DFT results

At the DFT (PBE) level, HfTiS<sub>4</sub> (space group I-4m2, No. 119) shows an atomic volume of 22.3 A^3/atom. Experiment gives WN (P-6m2) a volume of 10.23 Å³/atom (diffraction). At the PET-OMAD-S (machine-learned potential) level, tungsten mononitride (space group P6<sub>3</sub>mc, No. 186) shows an atomic volume of 11.5 A^3/atom. According to DFT (PBE), Ti<sub>2</sub>NI (space group P-6m2, No. 187) has an atomic volume of 15.6 A^3/atom. At the DFT (PBEsol) level, Ta6GeSi (space group Pm-3) (-2% biaxial strain in the (001) plane) shows an atomic volume of 16.1 A^3/atom. At the DFT (r2SCAN) level, sodium lanthanum oxide (space group R-3m, No. 166) shows an atomic volume of 16.0 A^3/atom. At the GFN1-xTB (tight binding) level, In5AlN6 (space group P3m1) (+0.75% biaxial strain in the (0001) plane) shows an atomic volume of 16.7 A^3/atom. According to DFT (PBE), Li<sub>2</sub>BiNbO<sub>6</sub> (space group Amm2, No. 38) ([010] axis strained uniaxially by -3%) has an atomic volume of 15.2 A^3/atom. According to MACE-MPA-0 (machine-learned potential), PbIn<sub>2</sub>O<sub>4</sub> (space group Ama2, No. 40) has an atomic volume of 19.5 A^3/atom. According to GFN1-xTB (tight binding), Ga2Al3P3As2 (space group R3m) (+0.75% uniaxial strain along [0001]) has an atomic volume of 22.2 A^3/atom. Experiment gives unstrained Ge2N2O (Cmc21) a volume of 13.68 Å³/atom (diffraction). According to PET-MAD-S 1.6 (machine-learned potential), Ge<sub>2</sub>N<sub>2</sub>O (space group Imm2, No. 44) ([010] axis strained uniaxially by +3%) has an atomic volume of 14.0 A^3/atom. At the revPBE+D3(BJ) level, AuIn (space group P4/mmm, No. 123) ([001] axis strained uniaxially by +2%) shows an atomic volume of 20.0 A^3/atom. According to DFT (PBE), Fe<sub>2</sub>CoNi (space group P4/mmm, No. 123) has an atomic volume of 11.6 A^3/atom. According to optB88-vdW, Ti<sub>3</sub>Pb (space group P6<sub>3</sub>/mmc, No. 194) has an atomic volume of 18.5 A^3/atom. According to DFT (PBEsol), Si<sub>3</sub>C<sub>2</sub>Ge (space group P3m1, No. 156) has an atomic volume of 12.8 A^3/atom. In experiments on unstrained CrN (Fm-3m), the volume is 8.92 Å³/atom (diffraction). According to DFT (PBE), chromium nitride (space group P-6m2, No. 187) ((11-20) biaxial strain, ε = -1.2%) has an atomic volume of 7.9 A^3/atom. In experiments on unstrained AgInSe2 (I-42d), the volume is 27.27 Å³/atom (diffraction). At the PET-OMat-S (machine-learned potential) level, chalcopyrite silver indium selenide ((001) biaxial strain, ε = +2%) shows an atomic volume of 29.3 A^3/atom. Experimentally, Sr3P2O8 (R-3m) has a volume of 12.76 Å³/atom (300 K, diffraction). At the MACE-MPA-0 (machine-learned potential) level, palmierite-type Sr<sub>3</sub>P<sub>2</sub>O<sub>8</sub> shows an atomic volume of 13.3 A^3/atom. According to DFT (PBEsol), Tl2TaNbS5O (space group Pmmm) (at 3 GPa) has an atomic volume of 20.2 A^3/atom. At the DFT (PBEsol) level, TaTi<sub>3</sub>Si<sub>4</sub> (space group Pmmm, No. 47) shows an atomic volume of 14.5 A^3/atom. According to DFT (PBE), GaSn (space group R-3m, No. 166) has an atomic volume of 24.1 A^3/atom. At the SevenNet-l3i5 (machine-learned potential) level, Hf<sub>3</sub>ZrTiN<sub>5</sub> (space group Imm2, No. 44) ((001) biaxial strain, ε = +0.75%) shows an atomic volume of 11.6 A^3/atom. In the lab, CdPtF6 (R-3) shows a volume of 13.82 Å³/atom (diffraction). According to DFT (PBEsol), CdPtF6 (space group R-3) has an atomic volume of 13.8 A^3/atom. At the DFT (PBE) level, LaBiAl<sub>2</sub>O<sub>6</sub> (space group R32, No. 155) shows an atomic volume of 11.2 A^3/atom. In the lab, BeSO4 (I-4) shows a volume of 11.59 Å³/atom (diffraction). According to DFT (PBE), BeSO4 (space group I-4) has an atomic volume of 12.3 A^3/atom. At the PBE+D3(BJ) level, In<sub>4</sub>S<sub>3</sub>Te<sub>3</sub> (space group R3m, No. 160) shows an atomic volume of 25.9 A^3/atom. At the DFT (PBE) level, Zn3STe2 (space group Cm) (-1.5% biaxial strain in the (010) plane) shows an atomic volume of 25.5 A^3/atom. At the DFT (PBE) level, Li<sub>2</sub>MgSiGe<sub>2</sub> (space group R3m, No. 160) shows an atomic volume of 19.0 A^3/atom. Measurements on V (Im-3m) find a volume of 13.85 Å³/atom (300 K, diffraction). At the DFT (PBEsol) level, hcp V (space group P63/mmc) shows an atomic volume of 13.3 A^3/atom. According to DFT (LDA), Sn<sub>2</sub>CuO<sub>3</sub> (space group Cmm2, No. 35) has an atomic volume of 15.9 A^3/atom. At the PET-OMat-S (machine-learned potential) level, Li2AgAuPd2O4 (space group Pmm2) (+2% biaxial strain in the (100) plane) shows an atomic volume of 13.2 A^3/atom. According to DFT (PBEsol), Sn<sub>2</sub>Si<sub>3</sub> (space group Imm2, No. 44) has an atomic volume of 25.3 A^3/atom. At the rSCAN level, PdAuSn<sub>8</sub> (space group C222, No. 21) shows an atomic volume of 24.7 A^3/atom.